Compound; Symmetry; System; experimental value; Method; Remark; Result
β-quartz GeO₂; -; -; GeO2 (amorphous): optical gap 5.6 eV (absorption edge, fused glass); r2SCAN; doubtful; calculated E_gap 3.92 eV
AgSn₂SbBr₈; P4mm, No. 99; -; -; rev-vdW-DF2; -; formation energy -0.65 eV atom⁻¹
BaHfInSi₂; Cmmm, No. 65; pressure: 1 GPa; -; r2SCAN; -; density of states N(E) averaged over approximately EF ± 0.2 eV 0.349 states/eV per atom
V2N; I41/amd; -; V2N (hexagonal, P-31m): density 5.99 g/cm³ (theoretical density); PBEsol; -; "density ρ 6.155 g/cm3; average nearest-neighbour interatomic distance 1.929 Å; a-axis lattice constant 3.967 Å; c-axis lattice parameter 7.948 Å; mean distance between the vanadium site and the 3 closest atoms 1.966 Å"
Bi2S3; -; sheet; -; WC; without LO-TO splitting; ω_max(Γ) 263 cm-1
Be₂BiBr; P3m1, No. 156; -; -; PBE+D3(BJ); -; softest optical mode frequency at q = 0 (negative if unstable) -73.46 cm-1
CoPtAgAl; P4mm, No. 99; -; -; PBE; -; cell volume per atom 14.4 Å³/atom
WS2; P63/mmc; +1% biaxial strain in the (0001) plane; unstrained WS2 (P63/mmc): band gap 1.4 eV (indirect, bulk); LDA; -; calculated E_gap 0.80 eV
BaSrHfTiO₆; P4/nmm, No. 129; (001) biaxial strain, ε = -2.25%; -; PBEsol; doubtful; electron band mass 0.61 m_0
SnSe; -; sheet; -; PBEsol; doubtful; electron band mass 0.12 m_0
Pt₂ZnSn; F4̄3m, No. 216; pressure: 12 GPa; -; PBEsol; -; "density of states N(E) averaged over approximately EF ± 0.2 eV 0.441 states/eV per atom; average Fermi velocity 7.626 10⁵ m/s"
Th2N2S; I4/mmm; -; -; PBEsol; doubtful: two programs disagree under PBEsol; signed birefringence (nε − nω) -0.198
zinc-blende FeN; F-43m; +1.6% uniaxial strain along [110], other dimensions held; -; PBEsol; without LO-TO splitting; ω_max(Γ) 638 cm-1
SnSi₁₁; Cm, No. 8; pressure: 2 GPa; -; PBE; -; cell volume per atom 22.7 Å³/atom
Ni2OTe; P3m1; -; -; PBE; -; "density of states N(E) averaged over approximately EF ± 0.2 eV 0.915 states/eV per atom; average Fermi velocity 3.121 10⁵ m/s"
WRh₃; P6₃/mmc, No. 194; -; -; PW91; -; calculated E_gap 0.00 eV
Ni₃Cu₃Sn₂; Pmm2, No. 25; -; -; PBEsol; -; density of states N(E) averaged over approximately EF ± 0.2 eV 0.508 states/eV per atom
ZnPbSe2; P4mm; -; -; PBE; doubtful: it includes the strain energy of another functional's geometry; formation energy -0.31 eV atom⁻¹
HfPtS4; P2/m; -; -; HSE06; -; calculated E_gap 1.34 eV
Ta₂GeC; Immm, No. 71; -; -; PBE; -; "density of states N(E) averaged over approximately EF ± 0.2 eV 0.287 states/eV per atom; average Fermi velocity 4.873 10⁵ m/s"
zinc-blende ZnSe; F4̄3m, No. 216; -; shear modulus 29.1 GPa, Young's modulus 69 GPa, C11 82.6 GPa (cubic), C12 50.6 GPa (298 K), C44 40.6 GPa (295 K, ultrasonic pulse echo); SevenNet-l3i5 (machine-learned potential); -; "modulus of rigidity (Hill average) 20.83 GPa; E_VRH 55.82 GPa; elastic modulus C11 74.13 GPa; elastic modulus C12 50.10 GPa; elastic modulus C44 30.11 GPa"
Sr₂ScTaO₆; Amm2, No. 38; shear strain of +5.4% between the [001] and [100] directions; -; mBJ; doubtful: the cell may not be fully relaxed; calculated minimum direct band gap 2.797 eV
Sr₂AlTaO₆; I4/m, No. 87; -; -; PET-OMat-S (machine-learned potential); -; cell volume per atom 12.1 Å³/atom
In2GaAl3N6; P3m1; -; -; PW91; -; cell volume per atom 10.3 Å³/atom